Calculated properties

We ran PET-MAD-S 1.6 (machine-learned potential) on Cu-site Pb in hexagonal CaCuP (space group P6_3/mmc) (1 in 8) and found that its substitution energy E_sub is 2.53 eV. We ran DFT-HSE06 on the (010) surface of In2AlAs2Sb (space group Imm2) (8.7 Å film) and found that its ionization potential (IP) is 5.07 eV. When the (110) tetragonal Rb4HCl3 surface (space group P4/mmm) (6.5 Å film) is calculated with HSE06@PBE, the computed band gap is 3.88 eV. We ran DFT-PBE on tetragonal ordered Ta0.5Nb0.5Co3 (space group P4/mmm) and found that its density of states within about 0.4 eV of the Fermi energy is 1.091 states/eV per atom. We ran DFT-PBEsol on triclinic Li2Ga2AlGe (space group P1) and found that its formation energy per atom is -0.20 eV atom⁻¹. We ran rev-vdW-DF2 on monoclinic ordered MoS0.25Se0.25Te1.5 (space group Pm) and found that its formation energy per atom is -0.39 eV atom⁻¹. When a 2D slab of orthorhombic ordered InOCl0.5Br0.5 (space group Pmm2) (2 layers) is calculated with PET-MAD-S 1.6+D3(BJ) (machine-learned potential), the energy of cleavage is 0.24 J m-2. We ran revPBE on the (110) tetragonal TiCo2Al2 surface (space group I4mm) (4.0 Å film) and found that its workfunction is 4.03 eV. We ran DFT-r2SCAN on orthorhombic ordered Zn0.5Cd0.5InAlO4 (space group Imm2) and found that its average distance between Zn and its 4 nearest neighbours is 2.058 angstrom. We ran DFT-r2SCAN on Ge substituting for P (site 1 of 2) in LaYP2O8 (space group I-4m2) (16.7% Ge) and found that its total magnetic moment per cell is 0.980 μB and its maximum local spin moment is 0.123 μB. We ran PET-OMat-S (machine-learned potential) on rhombohedral AgAl (space group R-3m) and found that its volume per atom is 17.1 A^3/atom. Measurements on it find a volume of 17.18 Å³/atom (diffraction). We ran DFT (LDA) on alpha-titanium monoxide (space group C2/m) and found that its density of states within about 0.2 eV of the Fermi energy is 0.408 states/eV per atom. When monoclinic ordered W0.25Mo0.75S1.5Se0.5 (space group Pm) is calculated with PBE+D3(BJ), the formation energy per atom is -0.92 eV atom⁻¹. When a 2D slab of H2MnO2 is calculated with DFT-HSE06, the CBM depth below vacuum is 1.37 eV. We ran DFT-HSE06 on rhombohedral ordered In0.5AlGa0.5O3 (space group R3) and found that its computed band gap is 4.97 eV. We ran DFT (LDA) on CsKCl2 (space group Cmcm) (remark: doubtful: it includes the strain energy of another functional's geometry) and found that its formation energy per atom is -2.12 eV atom⁻¹.